Calculated properties

Crystal; Space group; Method; B0 [GPa]; experiment
Ba5O6Sr; C2/m, monoclinic; r2SCAN; 78; -
AgAlSTe; Cc, monoclinic; r2SCAN+rVV10; 59; -
HfSe4Te; P2/m, monoclinic; r2SCAN+D4; 29; -
BrI2La2; R-3m, rhombohedral; r2SCAN+rVV10; 23; -
BiCa2CrO6; Cmc21, orthorhombic; r2SCAN+U; 73; -
Br6Li2Zr; P-31m, trigonal; r2SCAN+rVV10; 17; -
defect chalcopyrite HgIn2Te4; -; r2SCAN; 25; HgIn2Te4 (defect stannite, I-42m): bulk modulus = 29.9 GPa (single crystal, 77 K, ultrasonic)
AcMg3Zn2; P6/mmm; r2SCAN; 48; -
Al4Ba7Ge9; Fmm2, orthorhombic; r2SCAN+rVV10; 43; -
Ga15IrO32Sn8; P1, triclinic; r2SCAN; 62; -
Al2Pd3; Pnma, orthorhombic; r2SCAN; 172; -
TiTa2; I4/mmm; r2SCAN; 155; -
Ti2Ni2Ga; P42/mnm; r2SCAN; 164; -
AlGa7P8; F-43m, cubic; r2SCAN; 88; -
monoclinic NiO4W; -; r2SCAN+rVV10; 182; bulk modulus = 137 GPa (monoclinic wolframite, powder, high-pressure synchrotron XRD)
FI2La; P63/mmc, hexagonal; r2SCAN+rVV10; 27; -
O8Pb2Te3; Cmcm, orthorhombic; r2SCAN; 39; -
CuGa3Hf3; Cmcm, orthorhombic; r2SCAN; 135; -
Cd2O7V2; Fd-3m, cubic; r2SCAN; 196; -
F6SiSr; R-3m, rhombohedral; r2SCAN+U; 71; -
Mn5Sn3; P63/mcm, hexagonal; r2SCAN; 69; -
Ca5Sn2; Cccm, orthorhombic; r2SCAN; 31; -
Cu2HfSn; Fm-3m, cubic; r2SCAN; 132; -
CuO2Pb; Imma, orthorhombic; r2SCAN; 96; -
AgBi15Ge16Te48; C2, monoclinic; r2SCAN+rVV10; 24; -
AlF4Tl; P4/mbm, tetragonal; r2SCAN+rVV10; 63; -
BiGdSe3; R3m, rhombohedral; r2SCAN; 24; -
HfRe2Ta; Fm-3m, cubic; r2SCAN; 258; -
O19Sr7W4; C2/m, monoclinic; r2SCAN; 113; -
Cd8HfHg3Se12; P1, triclinic; r2SCAN+rVV10; 38; -
KSbO3; R-3; r2SCAN; 77; -
LaPd2Ga3; P6/mmm; r2SCAN; 113; -